Benchmark for AgNpO2(SeO3) (P-1)

Volume
- expt.: 14.67 Å³/atom (193 K, diffraction)
- calculated, r2SCAN+U: 14.89 Å³/atom
- calculated, r²SCAN: 14.86 Å³/atom